Simulation summary

Crystal & Symmetry & Functional & Mean atomic volume [Å3/atom] & expt. \\
\hline
zirconium silicate & #65 & rigid-ion Morse (force field) & 10.5 & ZrSiO4 (I41/amd): volume 10.90 Å³/atom (diffraction) \\
L12 titanium trialuminide & #221 & EAM (force field) & 16.6 & - \\
In2Ga2PAs2Sb & #6 & GGA-PBE & 27.9 & - \\
BiSbSeTe2 & #6 & PET-OMAD-S+D3(BJ) (machine-learned potential) & 28.8 & - \\
Ga2InSb3 & #156 & GGA-PBEsol & 30.5 & - \\
Na2SnSe3 & P-1 & MACE-MPA-0 (machine-learned potential) & 29.0 & - \\
Pd3PtS4 & #69 & PET-OMat-S (machine-learned potential) & 19.2 & - \\
W2Ta & #164 & EAM (force field) & 16.5 & - \\
A-type lanthanum oxide & - & GGA-PBE & 16.7 & La2O3 (Ia-3): volume 18.62 Å³/atom (diffraction) \\
CsRbLiInCl6 & #160 & vdW-DF & 29.9 & - \\
SrBaRhO4 & #107 & GGA-PBEsol & 14.2 & - \\
TiSnSe2Te2 & #6 & rev-vdW-DF2 & 27.1 & - \\
Mg5HgSSe5 & #8 & MACE-MPA-0 (machine-learned potential) & 27.2 & - \\
TaVTeSe7 & #1 & GGA-PBE & 23.3 & - \\
TiO2(B) & C2/m & SevenNet-l3i5 (machine-learned potential) & 12.2 & TiO2 (P42/mnm): volume 10.41 Å³/atom (diffraction) \\
magnesium metasilicate & #12 & rigid-ion Morse (force field) & 10.2 & MgSiO3 (Pbca): volume 10.42 Å³/atom (diffraction) \\
InGa3PSb3 & #6 & vdW-DF-cx & 28.8 & - \\
W3MoTe3Se5 & Pm & PBE+D3(BJ) & 22.0 & - \\
HfZrS4 & #10 & PET-MAD-S 1.6+D3(BJ) (machine-learned potential) & 22.6 & - \\
zinc-blende gallium arsenide & - & GFN1-xTB (tight binding) & 24.1 & volume 22.59 Å³/atom (diffraction) \\
Nb2AlGa5 & #65 & MACE-MPA-0 (machine-learned potential) & 15.7 & - \\
luzonite-type InGa3P4 & - & GGA-PBEsol & 21.3 & - \\
diamond cubic Si & Fd-3m & PW91 & 20.5 & volume 20.02 Å³/atom (diffraction) \\
scandium aluminate & #8 & r2SCAN meta-GGA & 10.8 & ScAlO3 (Pnma): volume 9.30 Å³/atom (293 K, diffraction) \\
Mo2WSn6 & #21 & r2SCAN meta-GGA & 19.5 & - \\
TiWO4 & #113 & r2SCAN meta-GGA & 10.9 & - \\
InAl2P3 & #156 & GGA-PBEsol & 22.0 & - \\
AlB3Sb2As2 & #6 & MACE-MPA-0 (machine-learned potential) & 18.5 & - \\
ZnCd3O4 & #215 & GGA-PBE & 15.7 & - \\
Cs3SnPb2Br9 & #164 & MACE-MPA-0 (machine-learned potential) & 42.7 & - \\
Zr2Ag & #139 & r2SCAN meta-GGA & 21.3 & volume 21.08 Å³/atom (diffraction) \\
ScGaO3 & #161 & SevenNet-0 (machine-learned potential) & 11.0 & - \\